Task: estimate the HSE06 result for Cs2KBr3 (P-3m1).
Answer: unit cell dimension a 5.022 Å, c-axis length 12.40 Å, ρ_calc 3.338 g/cm³ and average nearest-neighbour interatomic distance 3.526 Å

Task: estimate the PET-OMAD-S (machine-learned potential) result for Ba2YSbO6 (Fm-3m) (on the lattice of Ba2ScSbO6).
Answer: min. optical phonon freq. at Γ (imag. as negative) -74.55 cm⁻¹

Task: estimate the GGA-PBEsol result for LaYNb2O8 (I-4).
Answer: min. optical phonon freq. at Γ (imag. as negative) 88.47 cm⁻¹, mean high-frequency relative permittivity 4.826, directionally averaged long-wavelength refractive index 2.197 and birefringence (n_e − n_o) -0.060

Task: estimate the SevenNet-0+D3(BJ) (machine-learned potential) result for CdZn3SiO6 (R3m) (remark: doubtful: the cell is unstable against strain in DFT).
Answer: elastic stiffness constant C11 -3.07 GPa, elastic stiffness constant C12 315.6 GPa, elastic stiffness constant C13 129.9 GPa, elastic stiffness constant C33 321.8 GPa and elastic stiffness constant C44 21.80 GPa

Q: What does r²SCAN give for SrAg5Cd (I-4m2)?
A: The ρ_calc is 8.411 g/cm³, the average nearest-neighbour interatomic distance is 2.843 Å, the unit cell dimension a is 7.256 Å, the c-axis length is 5.545 Å and the ⟨d⟩ from the Cd site to its 10 NNs is 2.934 Å.

Q: What does r²SCAN give for TiNi3Zn2 (P4/mmm)?
A: The ρλ product along [001] is 12.72 10⁻¹⁶ Ω m².

Task: estimate the HSE06 result for Ca3CoC4 (C2/m).
Answer: min. optical phonon freq. at Γ (imag. as negative) 91.13 cm⁻¹

Task: estimate the GGA-PBEsol result for AgSbS (Pnma) (remark: without LO-TO splitting).
Answer: ω_max(Γ) 341 cm⁻¹

Task: estimate the GGA-PBEsol result for In3RhGa2 (Immm).
Answer: min. optical phonon freq. at Γ (imag. as negative) 31.96 cm⁻¹

Q: What does r²SCAN give for Zn6Se5O (P31m)?
A: The isotropic average of the lattice thermal conductivity tensor at 300 K is 9.029 W/(m·K), the κ_L perpendicular to c at 300 K is 8.736 W/(m·K), the c-axis component of the lattice thermal conductivity tensor at 300 K is 9.614 W/(m·K) and the Tr(κ_L)/3 at 300 K with zero isotopic mass variance is 9.346 W/(m·K).

Task: estimate the LDA result for AlP2 (P6/mmm).
Answer: density of electronic states g(E) within roughly 0.2 eV on either side of the Fermi level 0.414 states/eV per atom and average v_F 11.62 10⁵ m/s

Task: estimate the r²SCAN result for Nb2Ga (I4/mmm) (remark: without LO-TO splitting).
Answer: ω_max(Γ) 207 cm⁻¹

Q: What does GGA-PBEsol give for Mo2NiRh (Pmm2) (on the lattice of Mo2IrRh)?
A: The average nearest-neighbour interatomic distance is 2.696 Å and the ⟨d⟩ from the Ni site to its 12 NNs is 2.723 Å.

Q: What does PET-OMat-S (machine-learned potential) give for ordered Ga0.5Al0.5Sb (R3m) (remark: without LO-TO splitting)?
A: The ω_max(Γ) is 316 cm⁻¹.

Q: What does MACE-MPA-0 (machine-learned potential) give for Sn4O (Pm-3m)?
A: The min. optical phonon freq. at Γ (imag. as negative) is -157.5 cm⁻¹.

Q: What does rMS-RPBEl give for MnAl2Si (P6_3/mmc)?
A: The V/N is 13.8 Å³/atom.

Task: estimate the HSE06 result for Cd2CoSn (P63/mmc).
Answer: formation energy 0.24 eV per atom

Q: What does MACE-MPA-0 (machine-learned potential) give for Ti3GaC (Cmcm) (-2.4% uniaxial strain along [001], other dimensions held)?
A: The strain energy per atom is 6.347 meV atom⁻¹ and the longitudinal stress in uniaxial tension (+) or compression (−) is -6.110 GPa.

Q: What does MS-B86bl give for CaSn2Sb (P4/mmm)?
A: The formation energy is -0.43 eV per atom.

Task: estimate the HSE06 result for MgCd3SeSTe2 (Pm).
Answer: average distance from Se to its 4 nearest neighbors 2.661 Å and average distance from S to its 4 nearest neighbors 2.582 Å

Task: estimate the PBEsol+DMFT result for TiTe (titanium monotelluride) (Pnma).
Answer: maximum dynamically screened moment of a d shell in the paramagnetic state 0.310 Bohr magnetons, largest instantaneous d-shell magnetic moment 1.714 Bohr magnetons and quasiparticle mass enhancement factor m*/m_b 1.402

Q: What does r²SCAN+D3(BJ)-ATM give for SrCu2SiS4 (I-42m)?
A: The computed min. direct gap is 1.638 eV.
As measured, SrCu2SiS4 (P31) has a smallest direct gap of 3.4 eV (powder, diffuse reflectance).

Task: estimate the GGA-PBEsol result for MgZnSe2 (R-3m) (-2% biaxial strain in the (0001) plane).
Answer: perpendicular strain ε_⊥ along the (0001) normal 1.310 %

Q: What does GGA-PBEsol give for Sr2GaSn (Amm2)?
A: The bulk modulus is 35 GPa.

Q: What does PET-OMAD-S (machine-learned potential) give for Be2SeS (Cmmm)?
A: The V/N is 16.2 Å³/atom.

Task: estimate the HISS result for PtB (platinum monoboride) (P6_3/mmc).
Answer: density of electronic states g(E) within roughly 0.2 eV on either side of the Fermi level 0.281 states/eV per atom and average v_F 8.555 10⁵ m/s

Q: What does PET-OMat-S (machine-learned potential) give for YRhP (P-62m)?
A: The Hill shear modulus is 51.53 GPa, the VRH Young's modulus is 136.8 GPa, the elastic stiffness constant C11 is 178.8 GPa, the elastic stiffness constant C12 is 91.95 GPa, the elastic stiffness constant C13 is 112.9 GPa and the elastic stiffness constant C33 is 200.3 GPa.

Q: What does DD-r²SCANH give for MgCd5Te6 (C222) (+4.5% shear strain between [010] and [001])?
A: The computed min. direct gap is 2.028 eV.

Q: What does GGA-PBEsol give for Cs2K2BeAs2 (R-3m)?
A: The elastic stiffness constant C33 is 34.76 GPa, the elastic stiffness constant C44 is 2.41 GPa and the Hill-averaged Poisson ratio is 0.351.

Task: estimate the LDA result for hcp Al (P63/mmc) (+1.6% uniaxial strain along [0001]).
Answer: min. optical phonon freq. at Γ (imag. as negative) 136.9 cm⁻¹

Q: What does r²SCAN give for Hf2WNi (P4/mmm)?
A: The density of electronic states g(E) within roughly 0.2 eV on either side of the Fermi level is 0.796 states/eV per atom and the average v_F is 4.256 10⁵ m/s.

Task: estimate the HSE06 result for Sc3GaO6 (P-3m1).
Answer: ρ_calc 4.205 g/cm³, average nearest-neighbour interatomic distance 2.050 Å, unit cell dimension a 3.348 Å, c-axis length 12.23 Å and ⟨d⟩ from the Ga site to its 6 NNs 2.133 Å